When In₄Te₂SeS in I4̄m2 is calculated with PBEsol, the mean atomic volume is 26.4 A^3/atom.

Experiment gives unstrained GdNi5 (P6/mmm) a volume of 13.79 Å³/atom (diffraction). When GdNi₅ in P6/mmm (-1.5% strain applied along the [112̄0] axis) is calculated with MACE-MPA-0 (machine-learned potential), the mean atomic volume is 13.7 A^3/atom.

When Cd₄P₆ICl in C2 (under biaxial strain of -0.8% in the (010) plane) is calculated with r2SCAN, the mean atomic volume is 23.3 A^3/atom.

We ran AM05 on In₄P₃As in P4̄m2 and found that its mean atomic volume is 26.6 A^3/atom.

We ran GFN1-xTB (tight binding) on GeSi₅ in C2/m and found that its mean atomic volume is 22.4 A^3/atom.

When VO (Fm-3m) is measured, the volume is 8.57 Å³/atom (diffraction). We ran MACE-MPA-0 (machine-learned potential) on VO in I4/mmm and found that its mean atomic volume is 11.0 A^3/atom.

When BaSrAs4O12 in P2/m is calculated with MACE-MPA-0 (machine-learned potential), the mean atomic volume is 13.6 A^3/atom.

We ran EAM (force field) on AgNi2Al in F-43m and found that its mean atomic volume is 14.1 A^3/atom.